| formula | space group | system | functional | remark | result | lab value |
|---|---|---|---|---|---|---|
| LiGaO2 | I41/amd | - | evGW0@r2SCAN | - | computed smallest direct gap 6.350 eV | LiGaO2 (orthorhombic, Pna21): band gap = 5.6 eV |
| Li2Tl2STe3 | C2 | +1% equibiaxial strain in (001) | HSE | - | maximum first-shell bond length around thallium 2.855 Å; strain component in the direction normal to (001) -1.004 % | - |
| intermetallic BaSrZn2 | P4/mmm | - | r²SCAN | - | lattice parameter a 3.985 Å; c-axis length 7.960 Å; ρ_calc 4.672 g/cm3; mean distance to the closest neighbouring atom 3.409 Å | - |
| KAgCdS2 | P2/c | - | MACE-MPA-0 (machine-learned potential) | - | average volume per atom 28.2 Å^3/atom | - |
| In4GaP4As | I-4m2 | at 1 GPa | GFN1-xTB (tight binding) | - | average volume per atom 25.4 Å^3/atom | - |
| chromium copper telluride (CrCuTe4) | P2/m | - | DFT-LDA | - | computed band-gap energy 0.00 eV | - |
| TlGaSSe | C2/m | +3% uniaxial deformation along [100] | DD-r2SCANH | - | computed band-gap energy 1.05 eV | - |
| D022 hafnium trialuminide | - | - | r²SCAN | - | D(E) averaged from about 0.2 eV below to about 0.2 eV above E_F 0.299 states/eV per atom; ⟨v_F⟩ 6.920 10⁵ m/s | - |
| CdZn2HgSeTe3 | Cm | +2% biaxial strain in the (001) plane | DFT-LDA | without LO-TO splitting | highest-frequency Γ mode without LO–TO splitting 186 cm⁻¹ | - |
| chalcopyrite zinc tin arsenide | - | -1% equibiaxial strain in (001) | GGA-PBEsol | - | average volume per atom 24.8 Å^3/atom | unstrained ZnSnAs2 (I-42d): volume = 25.04 Å³/atom (diffraction) |
| SbInS3 | R3c | - | GGA-PBEsol | - | effective mass of electrons 3.42 m₀ | - |
| indium gallium nitride (InGaN2) | R-3m | - | DFT-LDA | - | computed smallest direct gap 0.632 eV | In0.5Ga0.5N (alloy, wurtzite, P63mc): band gap = 1.75 eV (film, 295 K, optical absorption) |